First-principles data

With PBEsol, we obtain for Ag₂Cu₂Al₃ (space group I4mm, tetragonal) an enthalpy of formation of -0.12 eV atom⁻¹.
With PBEsol, we obtain for LuNi₂Si₂ (space group I4/mmm, tetragonal) (remark: without LO-TO splitting) a highest-frequency Γ mode without LO–TO splitting of 437 cm-1.
With PBE, we obtain for eta-Cu₂In an atomic volume of 15.6 Å³ per atom.
Calculations on La3Sc2N5 (space group C2/m) (at 6 GPa) with PBEsol yield a longest center-to-vertex distance in the Sc coordination polyhedron of 2.564 angstrom and a dilatation ΔV/V of -4.047 %.
With PBE+D3, we obtain for AlB₂Sb₃ (space group P3̄m1, trigonal) a density of states N(E) averaged over approximately E_F ± 0.4 eV of 0.357 states/eV per atom.
Calculations on a sheet of Bi3SbTe6 (+1.5% biaxial strain in its plane) with HSE06 yield an E_vac − E_VBM of 5.62 eV.
With PBE, we obtain for trimagnesium diphosphide (space group P3̄m1, trigonal) an atomic volume of 19.6 Å³ per atom. As measured, Mg3P2 (Pn-3m) has a volume of 20.75 Å³/atom (diffraction).
With PET-OMAD-S (machine-learned potential), we obtain for Ti₅CoSb₂ (space group I4/mcm, tetragonal) (-1.5% (100) biaxial strain) an atomic volume of 16.4 Å³ per atom.
Calculations on PtNiSi₂ (space group Pmc2₁, orthorhombic) (-1.5% uniaxial strain parallel to [001]) with PBE yield an atomic volume of 13.7 Å³ per atom.
With PBEsol+SOC, we obtain for Hf₄CN₃ (space group Pm3̄m, cubic) a density of states N(E) averaged over approximately E_F ± 0.2 eV of 0.266 states/eV per atom.
Calculations on BaAl2ZrO6 (space group P4/mmm) (at 5 GPa) with PBEsol yield an atomic volume of 10.2 Å³ per atom.
With PBEsol, we obtain for Mg2Zn3O5 (space group I-4m2) an electron band mass of 0.23 m_e.